{"formula": "Hf2Ta3VC6", "sg": "P3m1", "xc": "AM05", "remark": "doubtful: it includes the strain energy of another functional's geometry", "formation energy from the elements [eV atom⁻¹]": -0.73}
{"formula": "CuAuSn", "sg": "I4/mmm", "case": "+1.5% uniaxial strain along [110]", "xc": "optB88-vdW", "cell volume per atom [Å³/atom]": 19.2}
{"formula": "SrGaN", "sg": "P4/nmm", "xc": "PBEsol", "cell volume per atom [Å³/atom]": 18.2}
{"formula": "ZrTiZn", "sg": "P4/mmm", "xc": "SevenNet-l3i5 (machine-learned potential)", "shear modulus (VRH average) [GPa]": 32.63, "VRH-averaged elastic modulus E [GPa]": 88.44, "C11 [GPa]": 133.8, "C12 [GPa]": 87.69, "C13 [GPa]": 89.78, "C33 [GPa]": 116.2}
{"formula": "4H-gallium(II) selenide", "case": "-1% uniaxial strain along [11-20]", "xc": "rVV10", "remark": "without LO-TO splitting", "highest-frequency Γ mode without LO–TO splitting [cm^-1]": 289, "expt.": "unstrained GaSe (hexagonal layered, epsilon or beta polytype, P-6m2): highest zone-centre phonon = 308.5 cm⁻¹ (single crystal, Raman scattering)"}
{"formula": "Ba4CuPdO6", "sg": "C2/m", "xc": "PBEsol+DMFT", "maximum PM-phase persistent d-shell moment [μ_B]": 0.730, "max. d-shell μ_inst [μ_B]": 0.899}
{"formula": "In3GaP4", "sg": "P3m1", "xc": "HSE06", "calculated VBM–CBM gap [eV]": 1.31, "expt.": "In0.75Ga0.25P (P63mc): band gap = 1.6 eV (nanostructure, 10 K, photoluminescence assigned to band-to-band emission)"}
{"formula": "tantalum heminitride (Ta2N)", "sg": "P6_3/mmc", "xc": "LDA", "formation energy from the elements [eV atom⁻¹]": -0.95, "expt.": "Ta2N (hexagonal close-packed, P63/mmc): formation enthalpy = -64 kcal/mol, or -0.925 eV/atom (298 K)"}
{"formula": "PtCuAl2", "sg": "Cm", "xc": "HSE06", "density of states within about 0.2 eV of the Fermi energy [states/eV per atom]": 0.187, "average band velocity magnitude at E_F [10⁵ m/s]": 9.752}
{"formula": "wurtzite AlSb", "sg": "P63mc", "case": "-2.25% biaxial strain in the (0001) plane", "xc": "PET-MAD-S 1.6 (machine-learned potential)", "strain energy per atom [meV/atom]": 11.20, "mean in-plane stress σ_∥ (positive = tensile) [GPa]": -2.759}
{"formula": "HgSnSTe", "sg": "C2/m", "xc": "SG4", "formation energy from the elements [eV atom⁻¹]": -0.19}
{"formula": "lithia (Li2O)", "sg": "Fm-3m", "case": "+1.6% uniaxial strain along [110]", "xc": "PBEsol+D3", "cell volume per atom [Å³/atom]": 7.9, "expt.": "unstrained Li2O (Fm-3m): volume = 8.23 Å³/atom (diffraction)"}